Calculated properties

compound & space group & case & method & calculated direct gap Eg,dir [eV] & experimental value \\
\hline
rock-salt SrS & Fm-3m & -1.2% uniaxial strain along [111] & GW (G₀W₀@PBE) & 4.364 & unstrained SrS (NaCl structure, Fm-3m): smallest direct gap = 4.83 eV (2 K, at X) \\
Sr2InTaO6 (strontium indium tantalum oxide) & I4/m, #87 & cell parameters taken from Sr2GaTaO6 & vdW-DF-C09 & 4.799 & unstrained Sr2InTaO6 (P21/c): band gap = 3.84 eV (powder, diffuse reflectance) \\
Cs-Au compound CsAu & Pm-3m, #221 & (110) plane strained biaxially by +1.2% & HSE06@PBE & 1.517 & - \\
tetragonal H2Mg & - & at a pressure of 5 GPa & HSE06@PBE & 6.052 & - \\
hexagonal TeZn & P63mc, #186 & - & GLLB-SC & 2.176 & TeZn (P63mc): band gap = 2.3 eV (nanostructure, micro-photoluminescence of single nanowires at room temperature) \\
SnSi3 (tin silicide) & Fmm2, #42 & (001) plane strained biaxially by +1% & optB88-vdW & 0.305 & - \\
cubic CdIn2S4 & - & - & LDA & 1.057 & smallest direct gap = 2.5 eV (300 K, reflectivity) \\
C2HfSi & R3m, #160 & +2% strain along [0001], no Poisson relaxation & HSE06@PBE & 2.098 & - \\
rock-salt SrSe & Fm-3m & at 2 GPa & PBE & 2.726 & SrSe (NaCl structure, Fm-3m) at ambient pressure: smallest direct gap = 4.47 eV (2 K, at X) \\
GaP (gallium phosphide) & - & (001) plane strained biaxially by +1.5% & PBE+rVV10L & 1.425 & unstrained GaP (F-43m): smallest direct gap = 2.9 eV (0 K) \\
rock-salt NaCl & Fm-3m & +1.6% uniaxial strain along [110] & HSE06@PBE & 6.415 & unstrained NaCl (NaCl type, Fm-3m): band gap = 8.5 eV \\
Al2O7Rb2Sb2 & P-3m1, #164 & - & rev-vdW-DF2 & 3.585 & - \\
rock-salt CaTe & Fm-3m & at 8 GPa & HSE06 & 3.211 & - \\
rutile F2Mg & P42/mnm, #136 & - & PBE+D3(BJ) & 6.998 & optical gap = 11.8 eV (single crystal) \\
B2NP & I-42d, #122 & +1.5% biaxial strain in (110), no Poisson relaxation & GFN1-xTB (tight binding) & 2.964 & - \\
SrBe2N2 (strontium beryllium nitride) & I4/mcm, #140 & - & HSE06@PBE & 3.405 & - \\
GaAs (gallium arsenide) & - & at a pressure of 4 GPa & GW (G₀W₀@PBEsol) & 1.776 & GaAs (zincblende, F-43m) at ambient pressure: band gap = 1.43 eV \\
MgZnSe2 (magnesium zinc selenide) & P3m1, #156 & (0001) plane strained biaxially by -1% & HSE06@PBE & 2.690 & - \\
BN & F-43m, #216 & - & PBE+D3 & 8.832 & BN (hexagonal (h-BN), P63/mmc): smallest direct gap = 6.4 eV (film, 300 K, photocurrent spectroscopy) \\
hexagonal La2O2S & - & at a pressure of 4 GPa & HSE06@PBE & 4.928 & - \\
GeSi3 & P-4m2, #115 & - & HSE06 & 1.419 & - \\
phase III KNO3 & - & at a pressure of 8 GPa & GW (G₀W₀@PBE) & 6.661 & - \\
BeTe & F-43m & +0.75% biaxial strain in the (001) plane & GW (G₀W₀@PBE) & 4.572 & unstrained BeTe (F-43m): smallest direct gap = 4.1 eV (298 K) \\
AsB2Bi & P-4m2, #115 & - & GW (G₀W₀@PBE) & 1.195 & - \\
scheelite-type CaO4Se & - & cell parameters taken from CaMoO4 & LDA & 3.571 & - \\
K2NaRhF6 & Fm-3m & - & HSE06 & 4.549 & - \\
MgZnO2 (magnesium zinc oxide) & P3m1, #156 & +2% biaxial strain in (0001), no Poisson relaxation & HSE06@PBE & 3.464 & MgZnO2 (alloy, P63mc): band gap = 4.5 eV (film) \\
Cs2TiCl6 & Fm-3m & +0.8% biaxial strain in the (001) plane & PBE & 2.265 & - \\
alpha-AlH3 & - & (10-10) plane strained biaxially by +2% & PBE0 & 4.168 & unstrained AlH3 (R-3c): optical gap = 3.72 eV (powder, UV-vis diffuse reflectance absorption edge) \\
antifluorite K2S & - & - & PBEsol & 2.611 & - \\
Sc2AlN3 & I4/mmm & +4.5% uniaxial strain along [001] & PBE0 & 2.268 & - \\
3C-SiC & F-43m & +1.6% uniaxial strain along [110] & HSE06@PBE & 5.620 & unstrained SiC (cubic, F-43m): smallest direct gap = 6.0 eV (300 K) \\